First-principles data

r²SCAN gives Ba2PtSiO6 (P21/c) a cell volume per atom of 15.0 Å^3/atom. r²SCAN+rVV10 predicts that CuPI<sub>5</sub> (P2<sub>1</sub>) has a cell volume per atom of 35.6 Å^3/atom. revTPSS predicts that Heusler Co2FeGe (Fm-3m) has a cell volume per atom of 11.3 Å^3/atom. r²SCAN+rVV10 gives ZnGa<sub>2</sub>HfS<sub>6</sub> (P1) a cell volume per atom of 21.2 Å^3/atom. r²SCAN gives CrAgAl2 (Pmma) a cell volume per atom of 15.5 Å^3/atom. r²SCAN gives Ti<sub>2</sub>NiGe<sub>2</sub> (Immm) a cell volume per atom of 14.8 Å^3/atom. r²SCAN predicts that L11 PtCu (R-3m) has a cell volume per atom of 13.6 Å^3/atom. r²SCAN+rVV10 predicts that AgSbTe2 (P-3m1) has a cell volume per atom of 29.6 Å^3/atom. As measured, AgSbTe2 (P4/mmm) has a volume of 27.91 Å³/atom (293 K, diffraction). r²SCAN gives K<sub>3</sub>BN<sub>2</sub> (P6<sub>3</sub>/mmc) (NSP calculation) a cell volume per atom of 20.9 Å^3/atom. r²SCAN predicts that Ti<sub>3</sub>Mn<sub>5</sub>Al (Ama2) has a cell volume per atom of 14.7 Å^3/atom. r²SCAN gives MgSiO<sub>3</sub> (Cmme) a cell volume per atom of 14.0 Å^3/atom. Measurements on MgSiO3 (Pbca) find a volume of 10.39 Å³/atom (diffraction). r²SCAN+U predicts that Mo<sub>5</sub>Re<sub>3</sub>O<sub>24</sub> (P1) has a cell volume per atom of 13.2 Å^3/atom. r²SCAN+rVV10 predicts that SrGa<sub>2</sub>BiAs (R-3m) has a cell volume per atom of 27.6 Å^3/atom. r²SCAN+rVV10 gives NiBBi (P-1) a cell volume per atom of 16.2 Å^3/atom. r²SCAN+U gives CoScZrO5 (Pbca) a cell volume per atom of 10.6 Å^3/atom. r²SCAN predicts that SrLa<sub>3</sub>SbSe<sub>4</sub> (C2/c) has a cell volume per atom of 29.1 Å^3/atom. r²SCAN gives Hf2VN4 (Fd-3m) a cell volume per atom of 12.0 Å^3/atom. r²SCAN+rVV10 predicts that AgNiPS<sub>4</sub> (P-1) has a cell volume per atom of 19.9 Å^3/atom. r²SCAN+rVV10 gives ScMg<sub>3</sub>TiSb<sub>4</sub> (P2<sub>1</sub>/m) a cell volume per atom of 24.4 Å^3/atom. r²SCAN+rVV10 gives Mg5P2Te2 (R-3m) a cell volume per atom of 22.9 Å^3/atom. r²SCAN gives Hf9Zn7 (Pm-3m) a cell volume per atom of 18.2 Å^3/atom. r²SCAN predicts that Ca<sub>3</sub>Mg<sub>2</sub>As<sub>2</sub>S<sub>2</sub> (C2/m) has a cell volume per atom of 23.2 Å^3/atom. PBEsol predicts that MgVN2 (R-3m) has a cell volume per atom of 9.0 Å^3/atom. r²SCAN+rVV10 gives CuSc<sub>2</sub>Te<sub>2</sub>F<sub>4</sub> (Amm2) a cell volume per atom of 20.2 Å^3/atom. r²SCANh gives Ba<sub>2</sub>ZnSb<sub>2</sub> (Ibam) a cell volume per atom of 36.1 Å^3/atom. Experiment gives it a volume of 35.37 Å³/atom (200 K, diffraction). r²SCAN+rVV10 predicts that La<sub>2</sub>BiS<sub>5</sub> (P-1) has a cell volume per atom of 24.9 Å^3/atom. r²SCAN predicts that Mn<sub>3</sub>MoN<sub>4</sub> (P6<sub>3</sub>/mmc) has a cell volume per atom of 9.6 Å^3/atom. r²SCAN predicts that CuGa3O5 (P63mc) has a cell volume per atom of 10.8 Å^3/atom. r²SCAN gives MgBe<sub>2</sub>P<sub>2</sub> (P-3m1) a cell volume per atom of 14.3 Å^3/atom. r²SCAN gives Zr<sub>2</sub>CoSi (P2<sub>1</sub>/m) (NSP calculation) a cell volume per atom of 17.3 Å^3/atom. r²SCAN+rVV10 predicts that Sn2GeO6 (P4222) has a cell volume per atom of 12.6 Å^3/atom. r²SCAN gives Ga<sub>2</sub>Ge<sub>3</sub>N<sub>4</sub> (P1) a cell volume per atom of 12.9 Å^3/atom.